intermetallic CuAl5 [Pmmm, No. 47] / EAM (force field) / K0: 90 GPa
Cu2HgGeS2Te2 [C2, No. 5], +1% (010) biaxial strain / HISS / volume per atom: 24.1 Å³/atom
intermetallic Nb4Mo [I4/m, No. 87], -0.5% (001) biaxial strain / r2SCAN meta-GGA / lattice strain Δd/d0 of the (001) planes: 0.592 %
Y4InAl2N7 (yttrium indium aluminum nitride) [R3m, No. 160] / PET-MAD-S 1.6 (machine-learned potential) / lowest zone-center optical phonon frequency (negative if imaginary): 64.26 cm-1
Zn5S2SeTe2 [R3m, No. 160] / B3PW91 / calculated Eg: 1.65 eV
chalcopyrite LiInTe2 [I-42d, No. 122], +2.4% (110) biaxial strain / r2SCAN meta-GGA / E_strained − E_unstrained: 5.758 meV/atom / average in-plane stress (tensile positive): 1.135 GPa
SrPbF6 (strontium lead fluoride) [Fm-3m, No. 225] / r2SCAN meta-GGA / formation enthalpy: -2.91 eV atom⁻¹
Co2CrSe4 (cobalt chromium selenide) [P-42m, No. 111] / rVV10 / density ρ: 5.298 g/cm3 / average nearest-neighbor distance ⟨dNN⟩: 2.309 Å / unit-cell edge length a: 5.326 Å / c-axis length: 5.368 Å / average distance from the Se site to its 3 nearest neighbors: 2.316 Å
trigonal BaSi2, external pressure of 4 GPa / GGA-PBEsol / Fermi-surface average of vF: 5.851 10⁵ m/s / ħω_p (directional average): 4.410 eV / basal-plane Drude plasma energy ħω_p: 4.762 eV / c-axis Drude plasma frequency: 3.605 eV / orientation-averaged ρλ product: 17.92 10⁻¹⁶ Ω m² / resistivity–mean free path product in the basal plane: 15.93 10⁻¹⁶ Ω m²
intermetallic TiIr7 [Fm-3m, No. 225], -2% (001) biaxial strain / r2SCAN meta-GGA (remark: without LO-TO splitting) / highest Γ-point phonon frequency: 229 cm-1
WMo3Se8 [P-6m2], +0.75% uniaxial strain along [11-20] / PET-OMAD-S+D3(BJ) (machine-learned potential) / lowest zone-center optical phonon frequency (negative if imaginary): 21.64 cm-1
C15 TiCo2 / SevenNet-0 (machine-learned potential) / volume per atom: 12.3 Å³/atom; vs measured: volume 12.55 Å³/atom (diffraction)
magnesite (MgCO3) [R-3c, No. 167], +1.5% (0001) biaxial strain / HSE06@PBE / calculated minimum direct energy gap: 7.660 eV
In2Al2P3Bi [Amm2, No. 38] / PET-OMat-S (machine-learned potential) / Hill shear modulus: 29.60 GPa / VRH Young's modulus: 75.44 GPa / Voigt-Reuss-Hill Poisson ratio ν_VRH: 0.274 / longitudinal acoustic velocity (polycrystalline average): 4.539 km s⁻¹ / shear sound speed (polycrystalline): 2.531 km s⁻¹ / Debye characteristic temperature from elastic data: 282.1 K
RbLiGeF6 [P312, No. 149] / PET-MAD-S 1.6 (machine-learned potential) / K0: 31 GPa
Cd4HgS3Se2 [Imm2, No. 44] / HSE06 hybrid DFT / calculated minimum direct energy gap: 1.403 eV